compound & space group & system & method & remark & result & observed \\
\hline
Mg2Pb5S5Se2 & Cm & uniaxial [010] strain of -2% & DFT (r2SCAN) & - & unit cell dimension a 18.17 angstrom; unit-cell parameter b 4.005 angstrom; cell length c 10.15 angstrom; calculated density 6.740 g cm⁻³; avg. NN distance r_NN 2.755 angstrom; minimum first-shell distance around Se 2.836 angstrom & - \\
Sr2ZrBiO6 & P21/c & uniaxial [010] strain of -0.75% & MACE-MPA-0 (machine-learned potential) & - & energy difference ΔE with respect to the unstrained lattice 0.396 meV per atom; uniaxial stress σ (positive in tension) -1.109 GPa & - \\
PbZn2SnSe4 & Pmmm & - & DFT-PBEsol & - & cell volume per atom 23.1 Å3/atom & - \\
Al2STe2 & Imm2 & - & WC & - & computed minimum direct band gap 2.441 eV & - \\
Nb2Pb & I4/mmm & - & DFT-PBEsol & - & θ_D from the mean sound velocity 326.2 K & - \\
AgAlS2 (silver aluminum sulfide) & P3m1 & sheared by +4.5% between the [1-100] and [0001] axes & hybrid DFT (HSE06) & - & electron band mass 0.22 m0 & - \\
C10H8N2S & P-1 & pressurized to 4.5 GPa & HISS & - & computed minimum direct band gap 4.359 eV; hole conductivity effective mass (directional harmonic mean) 2.099 m0 & - \\
CaAg2S2 & I41/amd & in the SrAg2S2 lattice & DFT (r2SCAN) & - & computed electronic band gap 2.34 eV & - \\
ordered In0.75Ga0.25As & I4/mmm & - & BEEF-vdW & - & density of states within about 0.2 eV of the Fermi energy 0.568 states/eV per atom & - \\
SnF4 (tin(IV) fluoride) & C2/c & - & HSE06+D3 & - & cell volume per atom 11.8 Å3/atom & SnF4 (I4/mmm): volume 13.01 Å³/atom (diffraction) \\
TiNb3Co7Cu & R3m & - & MACE-MPA-0 (machine-learned potential) & - & cell volume per atom 12.8 Å3/atom & - \\
ZrSnS2Te2 & P-3m1 & - & rev-vdW-DF2 & - & formation energy -0.69 eV/atom & - \\
Ba3MoN3 & Cmcm & - & DFT-PBEsol & - & cell volume per atom 21.5 Å3/atom & - \\
Hf2Pt3S5Se5 & P3m1 & - & HSE06+D3(BJ) & - & computed electronic band gap 0.36 eV & - \\
Ag2Cr2O7 (silver dichromate) & C2/m & - & DFT (r2SCAN) & doubtful & electron band mass 1.28 m0 & - \\
Ti6Y2N & P-3m1 & - & HSE03 & - & cell volume per atom 18.8 Å3/atom & - \\
Sn4ZnSe2Te3 & R3m & - & PET-OMAD-S (machine-learned potential) & without LO-TO splitting & maximum zone-center phonon frequency (no LO-TO splitting) 143 cm⁻¹ & - \\
Mg2HfPb & P4/mmm & - & MACE-MPA-0 (machine-learned potential) & - & G_VRH 34.33 GPa; polycrystalline Young's modulus (Hill) 87.08 GPa; elastic constant C11 99.12 GPa; elastic constant C12 60.15 GPa; elastic constant C13 44.77 GPa; elastic constant C33 76.86 GPa & - \\
UAu2Ge2 & I4/mmm & - & hybrid DFT (HSE06) & not the ground state & computed electronic band gap 0.00 eV & - \\
URhGa5 & P4/mmm & +2.4% uniaxial strain along [100] & DFT (r2SCAN) & - & softest optical mode frequency at q = 0 (negative if unstable) 94.46 cm⁻¹ & - \\
Ba3Ni2O6 & I4/mmm & under biaxial strain of -2.4% in the (100) plane, other dimensions fixed & MACE-MPA-0 (machine-learned potential) & - & energy difference ΔE with respect to the unstrained lattice 11.99 meV per atom; average of the two in-plane principal stresses (tension taken as positive) -5.287 GPa & - \\
TiNi (nitinol) & P4/nmm & - & r2SCAN+rVV10 & - & density of states within about 0.2 eV of the Fermi energy 1.195 states/eV per atom; average Fermi velocity 2.216 10⁵ m/s & - \\
SbNO & I212121 & uniaxial [001] strain of -4.5% & r2SCANh & - & computed minimum direct band gap 2.729 eV & - \\
Sr2YFe3O9 & P-3m1 & - & TM & doubtful: it includes the strain energy of another functional's geometry & formation energy -2.25 eV/atom & - \\
AuNiS2 & P2/c & - & optPBE-vdW & doubtful: it includes the strain energy of another functional's geometry & energy difference ΔE with respect to the C2/c phase 17.40 meV per atom & - \\
Mn3Pt2Fe3 & R-3m & pressurized to 1.5 GPa & HISS & not the ground state; doubtful: the run may have ended in a false, metastable or unconverged electronic or spin state & net magnetization 2.28 μB per atom & - \\
W5Si3 (pentatungsten trisilicide) & I4/mcm & (110) biaxial strain, ε = +1.6% & SevenNet-l3i5 (machine-learned potential) & - & cell volume per atom 14.9 Å3/atom & - \\
Sc4SbTe4 & I4/m & - & vdW-DF-C09 & doubtful: it includes the strain energy of another functional's geometry & formation energy -1.16 eV/atom & - \\
C10H8I2N2Pt & C2/c & pressurized to 1 GPa & r2SCAN+D3(BJ)-ATM & doubtful & electron band mass 2.60 m0 & - \\
U2Rh2Ga & P4/mbm & - & DFT-PBEsol & - & transverse sound velocity v_t of the polycrystalline aggregate 1.595 km/s; θ_D from the mean sound velocity 202.2 K & - \\
PI5 (phosphorus pentaiodide) & P4/nmm & - & BEEF-vdW & doubtful: it relaxed to a cell whose proportions differ from the given one's by over 8% & density of states within about 0.4 eV of the Fermi energy 0.870 states/eV per atom & - \\
Zr6N6TeS2 & P-31m & - & hybrid DFT (HSE06) & - & K_0 161 GPa & - \\